Simulation summary

Formula & Symmetry & System & experimental value & Functional & Result \\
\hline
1T-hafnium diselenide & - & +1% biaxial strain parallel to (0001) & unstrained HfSe2 (1T, P-3m1): smallest direct gap 2.02 eV (reflectivity) & HSE06@PBE & calculated lowest direct band-gap energy E_dir 2.234 eV \\
Ni3Fe & Pmmn & - & - & PET-OMat-S (machine-learned potential) & formation energy per atom -0.1 eV atom⁻¹ \\